DFT (r2SCAN) predicts that In4AlSb4As (I-4m2) has a volume per atom of 32.6 A^3/atom.
DFT (r2SCAN) predicts that CuLa$_3$ (Imm2) has a volume per atom of 30.3 A^3/atom.
DFT (r2SCAN) gives CdSiBr$_6$ (R$\bar{3}$) a volume per atom of 27.3 A^3/atom.
DFT-PBEsol gives IrTi$_3$ (P4/mmm) a volume per atom of 15.1 A^3/atom. In experiments on IrTi3 (Pm-3n), the volume is 15.64 Å³/atom (diffraction).
DFT-PBEsol gives CoOs$_4$Hf$_5$ (P4/mmm) ((001) plane strained biaxially by -1.5%) a volume per atom of 16.1 A^3/atom.
PET-MAD-S 1.6 (machine-learned potential) predicts that SnCd3Se4 (I4/mmm) (-1% biaxial strain in the (001) plane) has a volume per atom of 23.6 A^3/atom.
MACE-MPA-0 (machine-learned potential) gives GaRh$_2$Sc (Cmcm) a volume per atom of 15.8 A^3/atom.
DFT-PBEsol gives Na$_2$H$_4$AlO$_4$Cl (P4/nmm) a volume per atom of 11.7 A^3/atom.
DFT (r2SCAN) predicts that ZrTa3Pt2Ge4 (Cm) (+1% uniaxial strain along [001]) has a volume per atom of 16.9 A^3/atom.
DFT-PBEsol gives MoTi$_2$Ge$_6$ (C222) a volume per atom of 15.2 A^3/atom.
DFT-PBEsol gives SnCdAg$_2$Te$_4$ (I$\bar{4}$2m) ([001] axis strained uniaxially by +1%) a volume per atom of 32.9 A^3/atom.
DFT (r2SCAN) predicts that AlRu$_9$ (P$\bar{6}$m2) ((11$\bar{2}$0) plane strained biaxially by -0.5%) has a volume per atom of 13.5 A^3/atom.
r2SCAN+D3(BJ) gives CH$_6$N$_3$O$_4$Re (P$\bar{1}$) (at p = 6 GPa) a volume per atom of 8.4 A^3/atom. When CH6N3O4Re (P-1) at ambient pressure is measured, the volume is 10.30 Å³/atom (100 K, diffraction).
DFT (r2SCAN) gives Nb$_2$La$_2$BaO$_9$ (I4/mmm) ([100] axis strained uniaxially by -1%) a volume per atom of 14.1 A^3/atom.
r2SCAN+rVV10 predicts that Nb$_3$WS$_7$Te (Pm) has a volume per atom of 20.3 A^3/atom.
DFT-PBEsol predicts that Y2Ga2Se (R-3m) (+1.5% biaxial strain in the (0001) plane) has a volume per atom of 21.9 A^3/atom.